Calculated properties

In the lab, Sb2Se3 (Pnma) shows a volume of 26.92 Å³/atom (diffraction). We ran rev-vdW-DF2 on antimonselite (diantimony triselenide) and found that its volume is 27.4 Å³/atom.
We ran DFT (LDA) on wurtzite tin monocarbide in #186 and found that its volume is 15.6 Å³/atom.
Experiment gives Mo (Im-3m) a volume of 15.59 Å³/atom (diffraction). When Mo in Im-3m is calculated with DFT (LDA), the volume is 15.1 Å³/atom.
In the lab, SnO (P4/nmm) shows a volume of 18.13 Å³/atom (296 K, diffraction). When tetragonal tin(II) oxide is calculated with PBE+D3(BJ), the volume is 17.3 Å³/atom.
We ran MACE-MPA-0 (machine-learned potential) on Fe6CoNiB8 in #5 and found that its volume is 7.8 Å³/atom.
We ran PET-OMat-S (machine-learned potential) on Hf3ZrAl4N8 in #164 and found that its volume is 10.5 Å³/atom.
When LiCa2Ag3 in P-3m1 is calculated with DFT-r2SCAN, the volume is 22.9 Å³/atom.
When IrCu in #166 is calculated with PET-OMAD-S (machine-learned potential), the volume is 12.9 Å³/atom.